{"formula": "monoclinic arsenic telluride", "xc": "HSE06+D3", "mean atomic volume [Å^3/atom]": 28.6, "expt.": "volume 28.25 Å³/atom (diffraction)"}
{"formula": "monoclinic Cs2SnBrClI2", "sg": "C2/m", "xc": "PET-OMAD-S+D3(BJ) (machine-learned potential)", "mean atomic volume [Å^3/atom]": 40.4}
{"formula": "triclinic Zn5TeS2Se2", "sg": "P1", "xc": "Stillinger-Weber (force field)", "mean atomic volume [Å^3/atom]": 22.8}
{"formula": "monoclinic La3Ni4Si2", "sg": "C2/m", "xc": "PBEsol", "mean atomic volume [Å^3/atom]": 18.9}